Calculated properties

In the lab, bulk BaCd2P2 (P-3m1) shows a band gap of 1.46 eV (powder, photoluminescence). Calculations on the (11-20) surface of BaCd2P2 (P-3m1) (8.9 Å film) with r²SCAN yield a calculated band gap of 1.11 eV.

Calculations on WMoPb2O8 (I-4) with GW (G0W0 from PBE) yield a calculated band gap of 4.49 eV.

With GGA-PBE, we obtain for a (010) slab of Ge5STe4 (Cm) (6.2 Å thick film) a calculated band gap of 0.70 eV.

Experimentally, bulk Mg (hex, P63/mmc) has a band gap of 0 eV (a metal, no gap). With LDA, we obtain for a (0001) slab of hcp elemental magnesium (P6_3/mmc) (10.3 Å thick film) a calculated band gap of 0.00 eV.

Calculations on a (010) slab of AlGa4InN6 (Cm) (14.7 Å thick film) with PBE0@PBE yield a calculated band gap of 3.58 eV.

With GGA-PBEsol, we obtain for GeSi5 (I-4m2) a calculated band gap of 0.42 eV.

Calculations on a (110) slab of sodium lanthanum oxide (I4_1/amd) (5.1 Å thick film) with HSEsol yield a calculated band gap of 2.30 eV.

Measurements on bulk InPtLa (P-62m) find a band gap of 0 eV (a metal, no gap). Calculations on a (10-10) slab of InPtLa (P-62m) (13.4 Å thick film) with r2SCAN+SOC yield a calculated band gap of 0.00 eV.

With GGA-PBEsol, we obtain for a (110) slab of fluorite-type nickel disilicide (7.6 Å thick film) a calculated band gap of 0.00 eV.

Calculations on GaAlIn3ScN6 (Cm) with HSE03 yield a calculated band gap of 1.87 eV.

Calculations on the (11-20) surface of Li3AgPCl (R3m) (7.1 Å film) with HSE06@PBE yield a calculated band gap of 2.59 eV.

Calculations on the (11-20) surface of NbSiC2 (P63mc) (6.4 Å film) with GGA-PBE yield a calculated band gap of 0.00 eV.

Calculations on Pd3AgCo4 (R-3m) with GGA-PBE yield a calculated band gap of 0.00 eV.

Calculations on InLiRb2Cl6 (R-3m) with HSE06@PBE yield a calculated band gap of 4.76 eV.

Calculations on a sheet of NdLaTe6 (Amm2) (2 layers) with PBE+D3(BJ) yield a calculated band gap of 0.00 eV.

With HSE06@PBE, we obtain for Hf2SrBaO6 (P4/mmm) a calculated band gap of 5.44 eV.

With HSEsol, we obtain for the (10-10) surface of WTeO6 (R-3) (7.3 Å film) a calculated band gap of 2.44 eV.

Calculations on a (11-20) slab of Na2HCl (R-3m) (3.7 Å thick film) with HSE06@PBE yield a calculated band gap of 4.44 eV.

Calculations on Ge2Si (Pmn21) with SCAN yield a calculated band gap of 0.64 eV.

Calculations on a (100) slab of PdPtSi2 (Pmn2_1) (7.1 Å thick film) with GGA-PBE yield a calculated band gap of 0.00 eV.

With r2SCAN+rVV10, we obtain for MoW2S3Se3 (Cm) a calculated band gap of 0.92 eV.

Calculations on a (001) film of NiSi (about 8 Å thick, with Ti for the outermost Ni) with r2SCAN+SOC yield a calculated band gap of 0.00 eV.

With vdW-DF-cx, we obtain for Pt2Ti2SiGe (P-4m2) a calculated band gap of 0.89 eV.

Calculations on a (100) slab of TiZrSr2O6 (I4/m) (5.6 Å thick film) with GGA-PBEsol yield a calculated band gap of 3.63 eV.

Measurements on bulk LiInO2 (tetragonal, I41/amd) find a band gap of 4.0 eV (powder, UV-vis diffuse reflectance). With r²SCAN, we obtain for a (001) slab of lithium indate (I4_1/amd) (9.3 Å thick film) a calculated band gap of 1.61 eV.

Measurements on bulk ZnO (zinc blende, F-43m) find a band gap of 3.27 eV. Calculations on a (110) slab of B3 zinc monoxide (8.0 Å thick film) with LDA yield a calculated band gap of 1.20 eV.

With HSE06@PBE, we obtain for InAg3S2 (Ibam) a calculated band gap of 0.82 eV.

Calculations on the (100) surface of TaWN2 (Pmn21) (4.6 Å film) with GGA-PBEsol yield a calculated band gap of 0.00 eV.

With PBE+D3(BJ), we obtain for SnHfCl8 (P2) a calculated band gap of 2.43 eV.

With r²SCAN, we obtain for a (100) film of PtGe2 (about 12 Å thick) a calculated band gap of 0.00 eV.

With GGA-PBE, we obtain for TiGeSi (Imm2) a calculated band gap of 0.00 eV.

When bulk AlN (P63mc) is measured, the band gap is 5.9 eV. Calculations on the (11-20) surface of wurtzite AlN (P63mc) (4.7 Å film) with HSE06@PBE yield a calculated band gap of 3.24 eV.